| Compound | Symmetry | System | Functional | Remark | Result | experiment |
|---|---|---|---|---|---|---|
| MgCd₂ZnTe₄ | Pm | at 3 GPa | rSCAN | - | theoretical band gap 1.71 eV | - |
| NaGe₅ | P4̄2₁m | +1% uniaxial strain along [110] | DFT-r2SCAN | - | average transverse strain -0.121 % | - |
| D022 NbAl₃ | - | - | DFT-PBE | doubtful | bulk resistivity × MFP, c direction 62.10 10⁻¹⁶ Ω m² | - |
| HfZr₂TiO₈ | Cm | - | DFT-r2SCAN | - | shortest center-to-vertex distance in the Ti coordination polyhedron 1.924 angstrom; longest Ti–X distance (X = first-shell neighbor) 2.017 angstrom | - |
| BN | Fmm2 | +2.4% uniaxial strain along [100] | DFT (LDA) | - | hole eff. mass (directional harmonic avg.) 0.911 m0; strain-induced change in total energy 12.98 meV per atom; uniaxial stress (tension positive) 19.40 GPa | - |
| Ge₄Se₃Te | Pm | -1% biaxial strain in the (001) plane | r2SCAN+rVV10 | doubtful: two programs disagree under rev-vdW-DF2 | lattice constant c 11.21 angstrom; longest Ge–X distance (X = first-shell neighbor) 2.779 angstrom; out-of-plane strain normal to (001) 0.554 % | - |
| RuMn₂Pd | P4/mmm | - | PET-OMat-S (machine-learned potential) | doubtful: it relaxed to a cell whose proportions differ from the given one's by over 8% | ΔE_f -0.04 eV atom⁻¹ | - |
| Fe₂CoBO₅ | P1̄ | - | DFT-r2SCAN | - | magnetic moment per atom 0.67 μ_B/atom | - |
| CdCoO₂ | Pmmm | - | MS2 | doubtful: it includes the strain energy of another functional's geometry | ΔE_f -0.84 eV atom⁻¹ | - |
| Fe₃Ni₅ | Pm | - | DFT-PBEsol | - | V/N 10.7 Å³/atom | - |
| Si2As2O | Cmc21 | - | DFT-PBE | - | theoretical band gap 1.05 eV | - |
| AgRu | P6̄m2 | - | DFT-PBE | - | DOS near E_F (about ±0.4 eV) 1.326 states/eV per atom | - |
| TiWGe₂Si₂ | C2 | - | SevenNet-l3i5 (machine-learned potential) | - | softest optical mode frequency at q = 0 (negative if unstable) 111.4 cm^-1 | - |
| MgZn₃O₄ | Pmm2 | -2% biaxial strain in the (001) plane | PET-OMat-S (machine-learned potential) | without LO-TO splitting | top zone-centre optical mode 543 cm^-1 | - |
| W₃MoO₁₂ | P4/mmm | -2% uniaxial strain along [100] | PET-MAD-S 1.6 (machine-learned potential) | - | V/N 13.4 Å³/atom | - |
| Co4NiRuCu2 | P2/m | - | DFT-PBEsol | - | ρ 9.776 g/cm3; mean NN distance 2.477 angstrom; a-axis length 4.351 angstrom; lattice parameter b 2.487 angstrom; lattice constant c 8.332 angstrom; lattice parameter β (conventional cell) 100.1 degrees | - |
| corundum-type In2O3 | R-3c | - | DFT (LDA) | doubtful: it includes the strain energy of another functional's geometry | ΔE_f -1.86 eV atom⁻¹ | formation enthalpy = -925.92 kJ/mol (α, 298 K) |
| orthorhombic BaF2 | Pnma | - | DFT-PBE | - | theoretical band gap 6.87 eV | BaF2 (Fm-3m): band gap = 10.5 eV |
| alpha-NaS | - | +2% uniaxial strain along [11-20] | DFT-PBE | doubtful: it includes the strain energy of another functional's geometry | strain-induced change in total energy -0.011 meV per atom | - |
| LaLi₂In | Fm3̄m | at 1 GPa | DFT-PBEsol | - | DOS near E_F (about ±0.2 eV) 0.268 states/eV per atom; average Fermi velocity 3.748 10⁵ m/s | - |
| NbMoSSe₃ | P3m1 | - | GFN1-xTB (tight binding) | doubtful: it relaxed to a cell whose proportions differ from the given one's by over 8%; without LO-TO splitting | top zone-centre optical mode 352 cm^-1 | - |
| In₃GaSe₃S | P3m1 | -4.5% biaxial strain in the (0001) plane | PBE+D3(BJ) | - | a-axis length 3.741 angstrom; lattice constant c 16.82 angstrom; ρ 5.563 g/cm3; mean NN distance 2.543 angstrom; shortest center-to-vertex distance in the Ga coordination polyhedron 2.475 angstrom; longest Ga–X distance (X = first-shell neighbor) 2.607 angstrom | - |
| HfTiSi₂ | P2₁/m | -0.8% uniaxial strain along [100] | DFT-PBE | - | V/N 16.0 Å³/atom | - |
| lonsdaleite (C) | P63/mmc | -1% biaxial strain in the (0001) plane | MACE-MPA-0 (machine-learned potential) | - | strain-induced change in total energy 4.581 meV per atom; average in-plane stress (σ_xx + σ_yy)/2 (tensile > 0) -12.95 GPa | - |
| Ca₂SiO₄ | P2₁/c | - | rigid-ion Morse (force field) | - | V/N 13.8 Å³/atom | volume = 12.33 Å³/atom (diffraction) |
| Co₅PdGe₂Si | Amm2 | - | DFT-r2SCAN | - | DOS near E_F (about ±0.2 eV) 0.360 states/eV per atom; spin polarization near the Fermi level -45.77 %; largest atomic spin magnetic moment 1.353 μB | - |
| GeTe | - | free-standing 2D crystal | DFT (LDA) | - | theoretical minimum direct band gap 0.918 eV | - |
| Cu₂CdSnTe₂S₂ | Fmm2 | +1% biaxial strain in the (001) plane | DFT-r2SCAN | - | strain-induced change in total energy 1.007 meV per atom; average in-plane stress (σ_xx + σ_yy)/2 (tensile > 0) 0.631 GPa | - |
| Li₂PdSe₂ | Immm | - | DFT-PBEsol | - | softest optical mode frequency at q = 0 (negative if unstable) -50.56 cm^-1 | - |
| ZnSiBi₂ | P3m1 | - | PET-MAD-S 1.6 (machine-learned potential) | - | G_H 18.81 GPa; Young's modulus E in the Hill approximation 49.11 GPa; stiffness matrix element C11 72.38 GPa; stiffness matrix element C12 38.12 GPa; stiffness matrix element C13 20.75 GPa; stiffness matrix element C33 75.44 GPa | - |
| Pb₂CGe | P6₃mc | +3.6% uniaxial strain along [1-100] | MACE-MPA-0 (machine-learned potential) | - | V/N 25.3 Å³/atom | - |
| InP | - | - | DFT-PBEsol | - | V/N 25.9 Å³/atom | volume = 25.03 Å³/atom (diffraction) |